| Crystal | Space group | System | measured | Theory | Remark | Mean atomic volume [Å^3/atom] |
|---|---|---|---|---|---|---|
| cubic Ni₄SnSiO₈ | F4̄3m, No. 216 | - | - | r²SCAN+rVV10 | - | 10 |
| In2AlNSb2 | I-4m2 | - | - | SCAN+rVV10 | - | 25 |
| trigonal Sc₂O₂S | P3̄m1, No. 164 | - | Sc2O2S (P63/mmc): volume = 13.43 Å³/atom (diffraction) | DFT-PBEsol | - | 13 |
| orthorhombic CdS | Pmmn, No. 59 | - | CdS (F-43m): volume = 24.81 Å³/atom (diffraction) | DFT-PBEsol | - | 27 |
| chi-WCo₃ | - | uniaxially strained by -3% along [0001] | unstrained WCo3 (P63/mmc): volume = 11.69 Å³/atom (diffraction) | r²SCAN+rVV10 | - | 11 |
| Zr2SSe3 | P1 | - | - | rVV10 | doubtful: it relaxed to a cell whose proportions differ from the given one's by over 8% | 25 |
| orthorhombic Ni₅Al₃ | Cmmm, No. 65 | - | - | CHGNet 0.3.0 (machine-learned potential) | doubtful: it relaxed to a cell whose proportions differ from the given one's by over 8% | 12 |
| monoclinic NiPt₂Au₉ | C2/m, No. 12 | - | - | EAM (force field) | - | 16 |
| trigonal ordered Ge₀.₂₅Si₀.₇₅ | P3̄m1, No. 164 | - | - | DFT-HSE06 | - | 21 |
| tetragonal KNbO₃ | P4mm, No. 99 | uniaxially strained by +2% along [001] | unstrained KNbO3 (P4mm): volume = 12.98 Å³/atom (diffraction) | DFT-r2SCAN | - | 13 |
| monoclinic Sn₂Ge₃C | Cm, No. 8 | - | - | HSE12s | - | 22 |
| rhombohedral In₄GaP₃Sb₂ | R3m, No. 160 | (112̄0) in-plane biaxial strain of +1.6% | - | DFT-HSE06 | - | 29 |
| monoclinic Zr₈AgAuIn₂ | C2/m, No. 12 | - | - | DFT-PBEsol | - | 21 |
| cubic NiSn₂ | Fm3̄m, No. 225 | - | - | HISS | - | 20 |
| trigonal AlB₅N₆ | P3m1, No. 156 | (0001) in-plane biaxial strain of +0.75% | - | DFT-PBEsol | - | 7 |
| trigonal Ir₂Zn₃ | P3̄m1, No. 164 | - | - | optB88-vdW | - | 16 |
| Y2LaNi | P4mm | - | - | DFT (LDA) | - | 25 |
| trigonal Zn₆S₅Se | P3m1, No. 156 | - | - | Stillinger-Weber (force field) | - | 20 |
| orthorhombic Rb₂PdS₂ | Immm, No. 71 | - | - | PBE0 | - | 27 |
| Pb3GeSi6 | R3m | - | - | optB88-vdW | - | 27 |
| tetragonal Sr₂LaNi | P4mm, No. 99 | - | - | vdW-DF-cx | - | 32 |
| trigonal BaCd₂N₂ | P3̄m1, No. 164 | - | - | HISS+SOC | - | 17 |
| MgMo2Au3 | P4/mmm | - | - | SevenNet-l3i5 (machine-learned potential) | - | 17 |
| tetragonal Cs₂HgPbSe₄ | I4̄, No. 82 | - | - | SOGGA11 | - | 47 |
| rhombohedral KIrSe₂ | R3̄m, No. 166 | - | - | DFT-r2SCAN | - | 23 |
| CaPtPb2O6 | Cmmm | +4.5% uniaxial strain along [100] | - | MS-B86bl | - | 15 |
| Cd3SnSe4 | I-42m | +1% uniaxial strain along [100] | - | DFT-r2SCAN | - | 31 |
| orthorhombic VTaP₂ | Pmc2₁, No. 26 | - | - | PET-MAD-S 1.6 (machine-learned potential) | - | 15 |
| trigonal SrHfAs₂O₈ | P3̄m1, No. 164 | - | - | PET-OMat-S (machine-learned potential) | - | 16 |
| YPd6Sb | P4/mmm | - | - | DFT-r2SCAN | - | 17 |
| tetragonal RbLiCdSe₂ | I4̄m2, No. 119 | - | - | DFT-PBEsol | - | 26 |
| orthorhombic PbSn₂S₃ | Immm, No. 71 | - | - | DFT (LDA) | - | 24 |